Q: What does LDA give for C15 TaCo2 (Fd-3m) (cell parameters taken from ZrCo2)?
A: The average nearest-neighbor distance is 2.520 Å and the average distance from the Ta site to its 16 nearest neighbors is 2.826 Å.

Task: estimate the PBEsol result for rhombohedral NaKTaNbO6 (R3) (remark: doubtful).
Answer: hole conductivity effective mass (directional harmonic mean) 4.275 m₀

Q: What does PBE give for rhombohedral CuAuO2 (R-3m)?
A: The density of states within about 0.2 eV of the Fermi energy is 0.477 states/eV per atom and the average band velocity magnitude at EF is 3.346 10⁵ m/s.

Task: estimate the PBEsol result for tetragonal TaNbN (P4/nmm).
Answer: density of states within about 0.2 eV of the Fermi energy 0.541 states/eV per atom

Task: estimate the PBEsol result for monoclinic In2GaAlN4 (Cm) (ε = +1.5% along [100], all other strain components zero).
Answer: me* 0.08 m₀

Q: What does PBE give for rhombohedral Cr3TiN (R-3m)?
A: The volume per atom is 11.5 A^3/atom.

Task: estimate the PET-OMAD-S (machine-learned potential) result for monoclinic Pb2Sn2SeSTe2 (Pm) (under biaxial strain of -1% in the (001) plane).
Answer: volume per atom 28.8 A^3/atom

Task: estimate the HSE06@PBE result for an atomically thin sheet of GeI2.
Answer: E_vac − E_VBM 6.13 eV

Q: What does PBEsol give for orthorhombic ZrP2S6 (Fdd2) (under biaxial strain of -2.4% in the (100) plane)?
A: The volume per atom is 27.0 A^3/atom.

Q: What does revPBE+D3(BJ) give for rhombohedral LiGaSe2 (R3m)?
A: The theoretical band gap is 0.15 eV.
In experiments on LiGaSe2 (Pna21), the band gap is 3.13 eV (295 K, optical transmittance).

Task: estimate the PBEsol result for monoclinic HfZrV4N6 (C2/m).
Answer: volume per atom 9.6 A^3/atom

Task: estimate the HSEsol result for trigonal SnSi5C6 (P3m1).
Answer: theoretical direct band gap 3.283 eV

Q: What does r²SCAN give for orthorhombic InGa2As3 (Imm2) (under biaxial strain of +1% in the (010) plane)?
A: The theoretical band gap is 0.42 eV.

Q: What does PBEsol give for BiInO3 (C2/m)?
A: The volume per atom is 14.8 A^3/atom.
Experimentally, BiInO3 (Pna21) has a volume of 13.99 Å³/atom (diffraction).

Task: estimate the r²SCAN result for Li4MnO4 (Cmcm).
Answer: max. atomic spin moment ms 2.720 μ_B

Q: What does PBEsol give for hexagonal WS3 (P6/mmm)?
A: The C33 is 216.7 GPa, the C44 is 18.22 GPa, the Poisson's ratio νH in the Hill approximation is 0.275, the longitudinal sound speed in the polycrystalline material is 5.604 km s⁻¹, the polycrystalline transverse sound velocity is 3.124 km s⁻¹ and the elastic Debye temperature θD is 344.1 K.